{"compound": "IrCo12Ga3", "space_group": "P4/mmm, no. 123", "method": "r²SCAN", "average DOS within approximately ±0.4 eV of the Fermi level [states/eV per atom]": 0.702, "spin polarization ratio near the Fermi energy [%]": -52.55, "maximum site-projected spin moment [μ_B]": 1.812}
{"compound": "Ni6Ag2SnPb11", "space_group": "Pm", "method": "r²SCAN", "average DOS within approximately ±0.4 eV of the Fermi level [states/eV per atom]": 0.480}
{"compound": "VPt3S3Se5", "space_group": "P3m1, no. 156", "method": "rVV10", "average DOS within approximately ±0.4 eV of the Fermi level [states/eV per atom]": 0.376, "spin polarization ratio near the Fermi energy [%]": 50.26, "shear modulus (VRH average) [GPa]": 25.98, "isotropic Young's modulus in the Voigt–Reuss–Hill (VRH) scheme [GPa]": 66.36, "c11 [GPa]": 138.6, "c12 [GPa]": 55.03}
{"compound": "Fe2Pt2Pd5", "space_group": "C2/m, no. 12", "system": "spins alternating (110) planes", "method": "PBEsol", "average DOS within approximately ±0.4 eV of the Fermi level [states/eV per atom]": 1.104, "maximum site-projected spin moment [μ_B]": 3.102, "ΔE relative to the FM-initialized calculation [meV per Fe atom]": 114.8}
{"compound": "Ta4ReTe10", "space_group": "Cm", "system": "+2% biaxial strain in the (001) plane", "method": "HSE06", "average DOS within approximately ±0.4 eV of the Fermi level [states/eV per atom]": 0.354}
{"compound": "TaNbAu8Ag2", "space_group": "P4/mmm, no. 123", "system": "-1.5% uniaxial strain along [001]", "method": "PBEsol", "average DOS within approximately ±0.4 eV of the Fermi level [states/eV per atom]": 0.472, "tension-positive uniaxial stress [GPa]": -0.737}
{"compound": "Zr4Ir4Si3Ge", "space_group": "Pm, no. 6", "method": "LDA", "average DOS within approximately ±0.4 eV of the Fermi level [states/eV per atom]": 0.544}
{"compound": "NbSn3S7Se", "space_group": "R3m", "method": "TASK", "average DOS within approximately ±0.4 eV of the Fermi level [states/eV per atom]": 0.301}
{"compound": "CoPt3", "space_group": "C2/m, no. 12", "system": "spins up-up-down", "experiment": "CoPt3 (Pm-3m): ordered moment 1.64 μB (for Co, polarized neutron diffraction)", "method": "r²SCAN", "average DOS within approximately ±0.4 eV of the Fermi level [states/eV per atom]": 0.959, "spin polarization ratio near the Fermi energy [%]": -10.72, "maximum site-projected spin moment [μ_B]": 2.213, "relative energy vs. the run started with all spins parallel [meV per Co atom]": 50.61}
{"compound": "UPt2In", "space_group": "I4/mmm, no. 139", "method": "HSE06", "average DOS within approximately ±0.4 eV of the Fermi level [states/eV per atom]": 0.529, "maximum site-projected spin moment [μ_B]": 1.938}
{"compound": "Co2PtNi2Al5", "space_group": "P4mm, no. 99", "system": "P4mm order with 9% unlike pairs", "method": "mBEEF", "average DOS within approximately ±0.4 eV of the Fermi level [states/eV per atom]": 0.441}
{"compound": "antimony arsenide", "space_group": "Imm2, no. 44", "method": "PBEsol+D3(BJ)", "remark": "doubtful", "average DOS within approximately ±0.4 eV of the Fermi level [states/eV per atom]": 0.151}